VAu4 in I4/m, No. 87, ε_biax = -1.2% in the (110) plane | DFT (LDA) | density of states within about 0.2 eV of the Fermi level 0.950 states/eV per atom | spin polarisation near the Fermi level 75.63 % | largest spin moment on one atom 1.712 μB | energy relative to the unstrained cell 2.626 meV/atom | mean in-plane stress, positive in tension -2.208 GPa [observed: unstrained VAu4 (I4/m): ordered moment 1 μB (for V, pulsed-field magnetization)]
ordered Sn0.4Ge0.2Si0.4 in Imm2, No. 44 | GFN1-xTB (tight binding) | volume 26.4 Å³/atom
GaP in R-3m, No. 166, ε_biax = -1.5% in the (0001) plane | DFT (PBEsol) | strain normal to the (0001) plane 0.508 %
Na3SbO4 in I-43m, No. 217 | revTPSS | electron effective mass 0.38 m_e
hexagonal close-packed Rh, at a pressure of 6 GPa | DFT (r2SCAN) (remark: without LO-TO splitting) | highest zone-center phonon 260 cm-1
Sr2AlTaO6 in P4/mmm, No. 123 | MACE-MPA-0 (machine-learned potential) | shear modulus (Hill average) 100.6 GPa | Young's modulus (Hill average) 249.7 GPa | elastic constant C11 330.0 GPa | elastic constant C12 94.85 GPa | elastic constant C13 95.98 GPa | elastic constant C33 233.7 GPa
MnZn4S5 in P3m1, No. 156, P3m1-ordered, unlike-pair fraction 10% | DFT (PBE) | density 3.846 g/cm³ | mean distance to the nearest neighbour 2.368 Å | lattice constant a 3.867 Å | lattice constant c 31.79 Å
Cu3Cr2NiO6 in C2/m, No. 12 | PBE+U | formation energy -1.53 eV/atom
Ca6N2PSb in P4/mmm, No. 123 | PBE+D3(BJ) | calculated band gap 0.51 eV
CaC2-type BaO2 | PET-OMat-S (machine-learned potential) | volume 17.3 Å³/atom [observed: volume 16.33 Å³/atom (diffraction)]
WGeSi in I4mm, -3% biaxial strain in the (001) plane | DFT (PBEsol) | density of states within about 0.2 eV of the Fermi level 0.206 states/eV per atom | mean Fermi velocity 5.129 10⁵ m/s | energy relative to the unstrained cell 42.20 meV/atom | mean in-plane stress, positive in tension -16.10 GPa
ordered Zr0.5Hf0.5S2 in P-4m2, No. 115 | DFT (PBE) (remark: without LO-TO splitting) | highest zone-center phonon 368 cm-1
TeMoN3F3 in Cm | PET-OMat-S (machine-learned potential) (remark: without LO-TO splitting) | highest zone-center phonon 1586 cm-1
MoS2, nanosheet, uniaxial ΔL/L_0 = -1.6% along the in-plane direction orthogonal to a shortest lattice vector | DFT (PBEsol) | lowest optical phonon at the zone centre (negative if imaginary) 285.8 cm⁻¹
MoSeTe, nanosheet | WC (remark: doubtful) | electron effective mass 0.64 m_e
Sr2TiSnO6 in P4/mmm, No. 123, at a pressure of 8 GPa | rigid-ion Morse (force field) | volume 12.2 Å³/atom